Computed values

formula	space group	case	functional	cell volume per atom [A^3/atom]	observed
Mg2PbSnSe4	Pmm2	-	PBEsol	24.1	-
orthorhombic CsPbBr3	-	uniaxial strain ∥ [001]: +2%	PBEsol	36.9	unstrained CsPbBr3 (Pnma): volume = 39.83 Å³/atom (diffraction)